DFT results

At the PBE level, zinc disulfide (Pa3̄, no. 205) shows a volume per atom of 18.0 Å3/atom.

When NiI2 (R-3m) is measured, a = 3.892 Å (CdCl2 type). According to vdW-DF3-opt2, CdCl2-type NiI2 (R-3m) has a unit-cell parameter a of 3.915 angstrom and a length of lattice vector c of 18.877 angstrom.

Experiment gives Cs (Im-3m) a volume of 110.45 Å³/atom (5 K, diffraction). At the PBE+D3 level, fcc cesium shows a volume per atom of 110.6 Å3/atom.

According to MS2, terbium tetraboride (P4/mbm, no. 127) has a ΔEf of -0.61 eV/atom.

According to r²SCAN, Sr2SnS3F2 (Pnma) has a calculated smallest valence-to-conduction band separation at the same k-point of 2.53 eV.

Experiment gives Rb2ZrF6 (P-3m1) a volume of 17.60 Å³/atom (diffraction). At the r2SCAN+D3 level, rubidium hexafluorozirconate (P3̄m1, no. 164) shows a volume per atom of 16.9 Å3/atom.

Measurements on AsSeI (P21/c) find a volume of 30.09 Å³/atom (diffraction). At the r²SCAN level, AsSeI (P2₁/c, no. 14) shows a volume per atom of 32.7 Å3/atom.

When LiBa4Ta3O12 (P63mc) is measured, a = 5.802, c = 19.085 Å (8H perovskite). At the PBE0 level, LiBa₄Ta₃O₁₂ (P6₃mc, no. 186) shows a unit-cell parameter a of 5.790 angstrom and a length of lattice vector c of 19.134 angstrom.

According to revTPSS, AlB2-type magnesium diboride (P6/mmm, no. 191) has an elastic stiffness coefficient c33 of 266 GPa, an elastic stiffness coefficient c44 of 78.3 GPa and an elastic stiffness coefficient c66 of 187 GPa.

In the lab, LiCaAlF6 (P-31c) shows a volume of 11.63 Å³/atom (diffraction). According to PBE+D3, colquiriite LiCAF has a volume per atom of 11.8 Å3/atom.

Experimentally, RuGa2 (Fddd) has a = 8.19, c = 8.712 Å (orthorhombic TiSi2 type, ceramic, powder XRD, on the paper's own axes). According to r2SCAN+D3, RuGa₂ (Fddd, no. 70) has a unit-cell parameter a of 4.703 angstrom, a b of 8.134 angstrom and a length of lattice vector c of 8.655 angstrom.

At the HSE06+D3 level, dhcp lanthanum (P6₃/mmc, no. 194) shows a magnetization M of 0.00 Bohr magnetons per atom.